Calculated properties

1. magnesium telluride (Fm3̄m), uniaxially strained by +2% along [111]: PBE+D3(BJ) volume per atom 26 Å³ per atom [measured: unstrained MgTe (P63mc): volume = 33.00 Å³/atom (diffraction)]
2. barium disilicide (P6/mmm): MACE-MPA-0 (machine-learned potential) volume per atom 26 Å³ per atom [measured: volume = 26.87 Å³/atom (diffraction)]
3. tungsten ditelluride, freestanding sheet: PBE0@PBE calculated lowest direct bandgap 2.446 eV
4. Cr₄AlPbC₂ (P6̄m2): LDA D(E) averaged from about 0.2 eV below to about 0.2 eV above EF 0.927 states/eV per atom, spin polarization ratio near the Fermi energy 6.37 %, max. atomic spin moment ms 0.990 μB